Simulation summary

Crystal  Symmetry  System  Theory  Volume per atom [Å3/atom]  measured
Cu2InAlSe4  I-4  +3% uniaxial strain along [100]  GGA-PBEsol  22.8  -
Al3P2As  Cm  -  GFN1-xTB (tight binding)  21.4  -
B6N5As  R32  at 4.5 GPa  rev-vdW-DF2  9.3  -
tetragonal AGS  -  +3% biaxial strain in the (001) plane  GGA-PBE  22.7  unstrained AgGaS2 (I-42d): volume = 21.30 Å³/atom (diffraction)